{"compound": "Ni4Pt", "space_group": "#166", "method": "rVV10", "net moment [μB/atom]": 0.60}
{"compound": "BaO6SrTi2", "space_group": "#38", "system": "-1.5% uniaxial strain along [001]", "method": "DFT-LDA", "calculated smallest direct gap [eV]": 2.009, "measured": "BaO6SrTi2 (alloy, Pm-3m): smallest direct gap 3.96 eV (film, optical transmittance)"}
{"compound": "CoAgAl6", "space_group": "P-6m2", "method": "EAM (force field)", "volume [Å³/atom]": 17.8}
{"compound": "VHfCN", "space_group": "R3m", "method": "PET-OMAD-S (machine-learned potential)", "bulk modulus [GPa]": 267}
{"compound": "Ru2TaTi", "space_group": "#225", "method": "PET-OMAD-S (machine-learned potential)", "energy of formation [eV/atom]": -0.54}
{"compound": "NbS8TaW2", "space_group": "#187", "method": "rev-vdW-DF2", "density [g/cm³]": 6.661, "mean distance to the nearest neighbour [Å]": 2.446, "lattice constant a [Å]": 3.245, "lattice constant c [Å]": 24.55, "mean distance from the S site to its 3 nearest neighbours [Å]": 2.446}
{"compound": "AuPd3Sn4", "space_group": "#12", "method": "revPBE", "density of states within about 0.2 eV of the Fermi level [states/eV per atom]": 0.448}
{"compound": "Mo4S3Te5", "space_group": "#8", "system": "-0.75% uniaxial strain along [100]", "method": "r2SCAN+rVV10", "energy relative to the unstrained cell [meV/atom]": 0.246, "uniaxial stress, positive in tension [GPa]": -0.336}
{"compound": "GaIn2NSb2", "space_group": "#156", "method": "GGA-PBE", "density of states within about 0.2 eV of the Fermi level [states/eV per atom]": 0.210, "shear modulus (Hill average) [GPa]": 19.57, "Young's modulus (Hill average) [GPa]": 51.71, "elastic constant C11 [GPa]": 70.15, "elastic constant C12 [GPa]": 34.91, "elastic constant C13 [GPa]": 31.98}
{"compound": "Hg8SSe6W", "space_group": "#156", "method": "r²SCAN", "calculated band gap [eV]": 0.00}
{"compound": "CGe2Si", "space_group": "#187", "system": "at 1 GPa", "method": "r2SCAN+D3(BJ)", "change in volume [%]": -6.031}
{"compound": "Mn2PBr", "space_group": "R-3m", "system": "on the lattice of Mn2PCl", "method": "GGA-PBE", "largest spin moment on one atom [μB]": 3.652}